Computed values

PdTe2 (Pnma) was studied in r2SCAN+rVV10, where its volume equals 24.9 Å3/atom. When PdTe2 (P-3m1) is measured, the volume is 23.90 Å³/atom (113 K, diffraction).
Cs3 Ho1 Sb2 (Ibam, #72) was studied in r2SCAN+rVV10, where its volume equals 48.8 Å3/atom.
Within r2SCAN, Sc2Nb3Ge3 (Amm2) is found to have a volume of 18.0 Å3/atom.
Au2 La3 Sn4 (C2/m, #12) was studied in r2SCAN, where its volume equals 28.2 Å3/atom.
Within r2SCAN+U, Cl1 F6 Np2 (Immm, #71) is found to have a volume of 15.6 Å3/atom.
Ac1 C2 (I4/mmm, #139) was studied in r2SCAN, where its volume equals 19.0 Å3/atom.
Within r2SCAN+rVV10, C2H10CeCl3O3 (P-1) is found to have a volume of 11.9 Å3/atom. When it is measured, the volume is 12.31 Å³/atom (150 K, diffraction).
Within r2SCAN, Ca2MnPt3Ga4 (P-4m2) is found to have a volume of 18.7 Å3/atom.
Within r2SCAN, Cu9 H2 O20 P4 (P-1, #2) is found to have a volume of 10.7 Å3/atom. In the lab, it shows a volume of 10.77 Å³/atom (297 K, diffraction).
K1 S2 Se1 Si1 Tl1 (C2/m, #12) was studied in r2SCAN+rVV10, where its volume equals 27.4 Å3/atom.
Co4BP3 (Pm) was studied in r2SCAN, where its volume equals 10.4 Å3/atom.
Within r2SCAN+U, Ti2O3 (C2/m) is found to have a volume of 11.1 Å3/atom. In the lab, Ti2O3 (R-3c) shows a volume of 10.44 Å³/atom (diffraction).
As4 K7 Nb1 (Pmn2$_{1}$, #31) was studied in r2SCAN+rVV10, where its volume equals 31.7 Å3/atom. In experiments on it, the volume is 32.32 Å³/atom (diffraction).
Ag2FeO4 (Fddd) was studied in r2SCAN+U, where its volume equals 13.2 Å3/atom.
Cu3CrO6 (R-3) was studied in r2SCAN, where its volume equals 9.6 Å3/atom.
As1 Ga1 Pd6 Sr2 (R-3m, #166) was studied in r2SCAN, where its volume equals 21.1 Å3/atom.
Within r2SCAN, Ag1 F6 K1 Zr1 (P312, #149) is found to have a volume of 18.4 Å3/atom.
Mg3 Sr1 (Fm-3m, #225) was studied in r2SCAN, where its volume equals 28.3 Å3/atom.
Within r2SCAN, Au6 Ba2 Si1 Sn1 (R-3m, #166) is found to have a volume of 25.1 Å3/atom.
Ga1 Ni6 Sn1 (P4/mmm, #123) was studied in r2SCAN, where its volume equals 11.8 Å3/atom.
Within r2SCAN, Cu1 Pt15 Zn4 (P4/mmm, #123) is found to have a volume of 14.7 Å3/atom.
Within r2SCAN, Ir2ZrAl (P4/mmm) is found to have a volume of 15.5 Å3/atom.
Within r2SCAN, Ga12 Ru1 Sc4 (Im-3m, #229) is found to have a volume of 16.9 Å3/atom.
Within r2SCAN+U+rVV10, KFeAuI5 (C2/c) is found to have a volume of 40.0 Å3/atom.